First-principles data

- Nb3Mn3ZnSi2 [Pnma]: r2SCAN (remark: the magnetic order is undecided) net magnetic moment 0.00 μB per atom
- monoclinic Co1 O4 Te1 [No. 14]: r2SCAN+U net magnetic moment 0.00 μB per atom
- monoclinic Au2 Ni1 O4 Zr1 [No. 12]: r2SCAN+U net magnetic moment 0.00 μB per atom
- monoclinic Co2 Fe6 O20 P1 V3 [No. 5]: r2SCAN+U net magnetic moment 0.00 μB per atom
- TaMn2 Laves phase: r2SCAN net magnetic moment 0.00 μB per atom
- triclinic B19 Br5 F1 N17 O2 Sb4 [No. 1]: r2SCAN+rVV10 net magnetic moment 0.00 μB per atom
- hexagonal B3 N1 O3 [No. 176]: r2SCAN net magnetic moment 0.00 μB per atom
- orthorhombic O4 Se1 Te1 [No. 46]: r2SCAN net magnetic moment 0.00 μB per atom
- MoAgSi2 [P21/m]: r2SCAN net magnetic moment 0.00 μB per atom
- tetragonal Ga2 Hf1 In1 [No. 115]: r2SCAN net magnetic moment 0.00 μB per atom
- monoclinic Au1 O4 Sb1 [No. 14]: r2SCAN net magnetic moment 0.00 μB per atom
- orthorhombic Ni2 Pd6 Te1 [No. 71]: r2SCAN net magnetic moment 0.28 μB per atom
- tetragonal As1 Fe2 N1 [No. 123]: r2SCAN net magnetic moment 0.00 μB per atom
- tetragonal O6 Re1 U1 [No. 123]: r2SCAN+rVV10 net magnetic moment 0.07 μB per atom
- α-sodium ferrite: r2SCAN+U+rVV10 net magnetic moment 0.00 μB per atom [expt.: saturation moment per atom 1.25 μB (in a saturating field, pulsed-field magnetization to 25 T)]
- hexagonal Be2 C1 N2 O1 [No. 186]: r2SCAN+rVV10 net magnetic moment 0.00 μB per atom